First-principles data

Formula, Symmetry, Case, lab value, Theory, Result
sodium oxide, "Pnma, No. 62", uniaxial [100] strain of +3%, unstrained Na2O (Fm-3m): volume = 14.25 Å³/atom (diffraction), PET-OMAD-S (machine-learned potential), cell volume per atom 13.5 Å^3/atom
PdCuSn2, "Pnnm, No. 58", -, -, SevenNet-0 (machine-learned potential), heat of formation -0.30 eV atom⁻¹
GeGa2Te4, "I-4m2, No. 119", -, -, LDA, DOS near E_F (about ±0.2 eV) 0.547 states/eV per atom
Ni6AuCu2Sn3, Immm, +1% biaxial strain in the (100) plane, -, GGA-PBEsol, maximum first-shell Cu–neighbour separation r_max 2.856 Å; out-of-plane strain normal to (100) -1.026 %
beta-Sn3N4, P63/m, +3% uniaxial strain along [0001], -, GGA-PBE, average transverse strain -0.805 %
Pb2ZrHfO6, Pmm2, "+1.6% uniaxial strain along [001], other dimensions held", -, CHGNet 0.3.0 (machine-learned potential), total energy per atom referenced to zero strain 1.369 meV atom⁻¹; uniaxial stress (tension positive) 1.688 GPa
Cd3ZnS3Se, "P3m1, No. 156", -, -, PET-OMat-S (machine-learned potential), modulus of rigidity (Hill average) 18.84 GPa; Young's modulus E in the Hill approximation 50.56 GPa; elastic stiffness c11 78.15 GPa; elastic stiffness c12 42.54 GPa; elastic stiffness c13 36.46 GPa; elastic stiffness c33 92.91 GPa
Hf4SSe7, -, sheet, -, GGA-PBEsol, calculated smallest direct gap 0.619 eV
RbLaS2, R-3m, -, -, GGA-PBEsol, ε(0) 12.6
Hf2Pt2SSe7, "P3m1, No. 156", -, -, PBE+D3(BJ), cell length a 3.704 Å; unit cell dimension c 22.39 Å; D_calc 8.313 g/cm³; mean nearest-neighbor separation 2.570 Å; minimum first-shell distance around Se 2.509 Å; maximum first-shell Se–neighbour separation r_max 2.680 Å
LiMnSi2O6, "C2/c, No. 15", -, -, PBE+U, magnetic moment 0.40 μB per atom
SnGe3Si8, "P3m1, No. 156", (0001) in-plane biaxial strain of -2.4%, -, GFN1-xTB (tight binding), total energy per atom referenced to zero strain 13.63 meV atom⁻¹; average in-plane stress (tensile positive) -3.940 GPa